First-principles data

KLiH2O2 [Pm], (100) plane strained biaxially by -3% by SevenNet-l3i5 (machine-learned potential) -> cell volume per atom 12.9 Å3/atom
TaSiCSn [Pmm2], -1% uniaxial strain parallel to [001] by PBE -> cell volume per atom 17.0 Å3/atom
CdZn3S3Se [Cm], (001) plane strained biaxially by +1.6% by PET-MAD-S 1.6 (machine-learned potential) -> cell volume per atom 22.1 Å3/atom
HfTiN2 [P-6m2] by PET-MAD-S 1.6 (machine-learned potential) -> cell volume per atom 10.5 Å3/atom
CsScBr2Cl [P4/mmm], (110) plane strained biaxially by +0.75% by RPBE -> cell volume per atom 34.1 Å3/atom
Nb2CuAl [Pmmm] by r²SCAN -> cell volume per atom 15.7 Å3/atom
NaBeSb [P63/mmc], (0001) plane strained biaxially by -2.4% by PBEsol+D3 -> cell volume per atom 21.1 Å3/atom [experiment: unstrained NaBeSb (P63/mmc): volume = 23.10 Å³/atom (diffraction)]
BaNiWSnO6 [F-43m] by SevenNet-l3i5 (machine-learned potential) -> cell volume per atom 13.3 Å3/atom
Ga3NPAs [P3m1] by PET-MAD-S 1.6 (machine-learned potential) -> cell volume per atom 17.9 Å3/atom
PtSeTe [P-3m1], P-3m1 order with 50% unlike pairs by r2SCAN+D3(BJ) -> cell volume per atom 22.4 Å3/atom
Mn3TeO6 [R-3], (11-20) plane strained biaxially by -1.5% by r²SCAN (remark: not the ground state) -> cell volume per atom 11.9 Å3/atom [experiment: unstrained Mn3TeO6 (R-3): volume = 12.11 Å³/atom (293 K, diffraction)]
HoCr2BP [Cmcm] by PBE -> cell volume per atom 13.9 Å3/atom
Cu3In2AlO6 [C2/m], (010) plane strained biaxially by +3% by MACE-MPA-0 (machine-learned potential) -> cell volume per atom 13.4 Å3/atom
ordered Sc0.5Al0.5N [R-3m], +1% uniaxial strain parallel to [11-20] by r²SCAN -> cell volume per atom 9.9 Å3/atom
TiO2 [Pnma] by PBE -> cell volume per atom 17.0 Å3/atom [experiment: TiO2 (P42/mnm): volume = 10.40 Å³/atom (diffraction)]
KEuPd5Zn5 [Cmm2] by PET-OMat-S (machine-learned potential) -> cell volume per atom 18.8 Å3/atom
Pt3Pb2TeS [R3m], (0001) plane strained biaxially by +0.75% by PBE -> cell volume per atom 24.0 Å3/atom
cubic SrTiO3, (001) plane strained biaxially by +4.5% by r2SCAN+D3(BJ) -> cell volume per atom 12.6 Å3/atom [experiment: unstrained SrTiO3 (Pm-3m): volume = 11.91 Å³/atom (diffraction)]
Fe3Co2Ni [P-3m1], (0001) plane strained biaxially by +0.75% by PET-OMat-S (machine-learned potential) -> cell volume per atom 11.6 Å3/atom
Pb7SnS4Se4 [Cmmm], (100) plane strained biaxially by -0.5% by PBEsol -> cell volume per atom 26.7 Å3/atom
ordered HfS1.5Se0.5 [Imm2] by MACE-MPA-0 (machine-learned potential) -> cell volume per atom 24.1 Å3/atom
α-Ti [P63/mmc], +0.8% biaxial strain in the (0001) plane by PBEsol -> cell volume per atom 16.8 Å3/atom [experiment: unstrained Ti (P63/mmc): volume = 17.64 Å³/atom (diffraction)]
Ga5InAsSb5 [Pmm2] by PBEsol -> cell volume per atom 28.5 Å3/atom
Cu2O [Pn-3m] by vdW-DF -> cell volume per atom 14.1 Å3/atom [experiment: volume = 12.96 Å³/atom (diffraction)]